First-principles data

1. TlMnTiO4 [Pnma]: PBE+U largest atomic spin magnetic moment 3.870 μ_B
2. MgCoMn3O8 [R-3m]: PBE+U largest atomic spin magnetic moment 3.200 μ_B
3. NaMn4SbO7 [Cmc21]: r²SCAN largest atomic spin magnetic moment 4.440 μ_B
4. Ge2MoCrTe6, sheet, +2% uniaxial strain in its plane, at right angles to a shortest lattice vector, other dimensions held: rVV10 largest atomic spin magnetic moment 3.159 μ_B
5. Cd4Ni2O7 [Cmce]: r²SCAN largest atomic spin magnetic moment 0.950 μ_B
6. CuBr2 [P-3m1]: HSE largest atomic spin magnetic moment 0.412 μ_B; vs experimental value: CuBr2 (C2/m): ordered moment = 0.39 μB (for Cu, 1.8 K, neutron powder diffraction)
7. K2B2MnO6 [R-3m]: r²SCAN largest atomic spin magnetic moment 2.820 μ_B
8. Ba2FeTe3 [P-6]: GGA-PBEsol largest atomic spin magnetic moment 3.220 μ_B
9. rutile MnF2, +1.2% biaxial strain in the (001) plane: HSE03 (remark: not the ground state) largest atomic spin magnetic moment 4.652 μ_B; vs experimental value: unstrained MnF2 (rutile, P42/mnm): ordered moment = 5 μB (for Mn)
10. LiMnAsO4 [I-4]: PBE+U largest atomic spin magnetic moment 4.503 μ_B
11. CoCuRh4O8 [F-43m], -2.25% uniaxial strain along [001]: revPBE largest atomic spin magnetic moment 2.469 μ_B
12. MgCr2S4 [Fd-3m]: LAK largest atomic spin magnetic moment 3.079 μ_B